Q: What does r²SCAN give for Cu2Zn2O3 (Pc)?
A: The cell volume per atom is 12 Å³ per atom.

Task: estimate the HSE result for Ag4RuO5 (P-1).
Answer: cell volume per atom 14 Å³ per atom

Q: What does r²SCAN give for TlSbO3 (R-3)?
A: The cell volume per atom is 18 Å³ per atom.
When TlSbO3 (P6322) is measured, the volume is 17.40 Å³/atom (diffraction).

Q: What does r2SCAN+rVV10 give for (AsF3)(BF3) (P-1)?
A: The cell volume per atom is 15 Å³ per atom.